formula, symmetry, system, measured, functional, remark, cell volume per atom [Å3/atom]
h-BN, -, -, volume = 9.04 Å³/atom (diffraction), optB88-vdW, -, 8.8
CdAl4, R-3m, -1% uniaxial strain along [11-20], -, SevenNet-l3i5 (machine-learned potential), -, 18.3
orthorhombic IrAg₃, "Cmmm, no. 65", external pressure of 4 GPa, -, DFT-r2SCAN, -, 16.0
GaAlNAs, P3m1, -, -, DFT-PBEsol, -, 16.1
orthorhombic HfTiO₄, "Pmmn, no. 59", external pressure of 5 GPa, -, DFT-PBE, -, 10.4
rhombohedral BaSc₂TiO₆, "R32, no. 155", external pressure of 5 GPa, -, MACE-MPA-0 (machine-learned potential), -, 13.0
VPtSSe3, P3m1, +0.8% biaxial strain in the (0001) plane, -, PBE+D3(BJ), -, 19.4
isoferroplatinum (FePt₃), -, -, volume = 14.42 Å³/atom (diffraction), DFT-PBE, not the ground state, 14.9
orthorhombic RuTaO₄, "Cmmm, no. 65", -, -, MACE-MPA-0 (machine-learned potential), -, 11.6
tetragonal BaMo₂As₂, "I4/mmm, no. 139", -, -, optB88-vdW, -, 22.5
orthorhombic Sc₂InAlN₄, "Pmmm, no. 47", (001) in-plane biaxial strain of +0.75%, -, PET-OMat-S (machine-learned potential), -, 11.3
orthorhombic Cu₃Al₅, "Pmm2, no. 25", -, -, PET-OMat-S (machine-learned potential), -, 14.3